DFT results

r2SCAN+rVV10 run on La2Th (P6/mmm) finished: density = 8.33 g cm⁻³, energy relative to competing phases = 53 meV/atom, cohesive energy per atom = 4.89 eV per atom, density of states at the Fermi level = 1.26 per eV per atom
HSE06 hybrid DFT run on trigonal HgAs₂ (P3̄m1, #164) finished: theoretical smallest direct gap = 1.31 eV
r2SCAN meta-GGA run on hexagonal Hf₃N₄ (P6₃/m, #176) finished: V/N = 14.5 Å³ per atom [lab value: Hf3N4 (I-43d): volume = 10.75 Å³/atom (diffraction)]
HSEsol run on Ba4Ga2TiTeO12 (R-3m) finished: theoretical electronic band gap = 2.86 eV